According to DFT-PBEsol, the (001) surface plane of rock-salt TeYb (12.5 Å film) has an electron work function of 3.2 eV.

According to DFT-PBEsol, a slab cut parallel to the (10-10) plane of NiTe (about 10 Å thick, with Se for the outermost Te) has an average DOS within approximately ±0.2 eV of the Fermi level of 0.620 states/eV per atom.

According to r2SCAN+rVV10, hexagonal LaNiZn (space group P-62m, #189) has a theoretical band gap of 0.0 eV.

At the DFT-PBEsol level, the (110) surface of chalcopyrite AgGaS2 (space group I-42d) (6.0 Å film) shows an E_vac − E_VBM of 6.0 eV.

According to DFT (LDA), the (100) surface plane of monoclinic MoSi4W (space group C2/m, #12) (7.8 Å film) has an electron work function of 4.6 eV.

According to HSE06@PBE, a sheet of InS (space group P63/mmc) (1 layer) has an E_vac − E_VBM of 6.9 eV.

According to PBE+D3(BJ), the P_S defect (site 3 of 3) in trigonal S3TeW2 (space group P3m1, #156) (1 in 12) has a lattice constant a of 3.244 Å, a lattice constant c of 12.36 Å, a mean dopant-site bond length (CN = 3) of 2.438 Å and a ΔV_atom/V_atom of -0.676 %.

According to DFT-r2SCAN, the (010) surface plane of orthorhombic Ca2Cu (space group Pnma, #62) (8.3 Å film) (remark: doubtful: it includes the strain energy of another functional's geometry) has a surface energy σ of 0.7 J/m2.

Experimentally, Au2PbP2 (Cmcm) has a volume of 20.64 Å³/atom (diffraction). According to DFT-r2SCAN, Au2PbP2 (space group Cmcm) has a V/N of 21 Å³/atom.

At the DFT-PBE level, the (11-20) surface plane of rhombohedral Pb5S4Te (space group R-3m, #166) (4.3 Å film) shows a CBM depth below vacuum of 3.1 eV.

According to EAM (force field), rhombohedral CoPd (space group R-3m, #166) has a V/N of 13 Å³/atom.

According to HSE06@PBE, the (0001) surface of β-Ge3N4 (space group P63/m) (4.6 Å film) has an E_vac − E_VBM of 6.9 eV.